{"formula": "Cu3Sn", "sg": "P63/mmc, hexagonal", "lab value": "Cu3Sn (Pmmn): bulk modulus = 113.8 GPa (ultrasonic pulse-echo)", "xc": "r2SCAN", "bulk modulus K [GPa]": 124}
{"formula": "Li2HgSnSe4", "sg": "Pmn21, orthorhombic", "xc": "r2SCAN+rVV10", "bulk modulus K [GPa]": 35}
{"formula": "LaPtGe", "sg": "P63/mmc, hexagonal", "lab value": "LaPtGe (tetragonal, non-centrosymmetric ordered alpha-ThSi2 type, I41md): bulk modulus = 144 GPa (300 K, high-pressure synchrotron powder XRD)", "xc": "r2SCAN", "bulk modulus K [GPa]": 103}
{"formula": "CsNaSc2Ir10Ge4", "sg": "P4/mmm, tetragonal", "xc": "r2SCAN", "bulk modulus K [GPa]": 91}
{"formula": "Ca13Cd4O17", "sg": "P4/mmm, tetragonal", "xc": "r2SCAN", "bulk modulus K [GPa]": 101}
{"formula": "YFe2O5", "sg": "P-1, triclinic", "xc": "r2SCAN+U", "bulk modulus K [GPa]": 148}
{"formula": "Ba3Ag4", "sg": "R-3, rhombohedral", "xc": "r2SCAN+rVV10", "bulk modulus K [GPa]": 29}
{"formula": "Sc4Ir3Cd2", "sg": "I4/mmm, tetragonal", "xc": "r2SCAN", "bulk modulus K [GPa]": 111}
{"formula": "Al4Mo2O9", "sg": "P-3c1, trigonal", "xc": "r2SCAN+U", "bulk modulus K [GPa]": 234}
{"formula": "Ti24Nb2O53", "sg": "C2, monoclinic", "xc": "r2SCAN+U", "bulk modulus K [GPa]": 191}
{"formula": "Ti4NbN5", "sg": "I4/mmm, tetragonal", "xc": "r2SCAN", "bulk modulus K [GPa]": 302}
{"formula": "Mg12Hf11CrB47C", "sg": "Cm, monoclinic", "xc": "r2SCAN", "bulk modulus K [GPa]": 187}
{"formula": "Sr27O26Te", "sg": "Fm-3m, cubic", "xc": "r2SCAN", "bulk modulus K [GPa]": 86}
{"formula": "V2MoO7", "sg": "Pa-3", "xc": "r2SCAN+U", "bulk modulus K [GPa]": 76}
{"formula": "FeAsO3(SO4)", "sg": "P-3, trigonal", "xc": "r2SCAN+U+rVV10", "bulk modulus K [GPa]": 65}
{"formula": "Dy2Ru2GaSi3", "sg": "Amm2, orthorhombic", "xc": "r2SCAN", "bulk modulus K [GPa]": 129}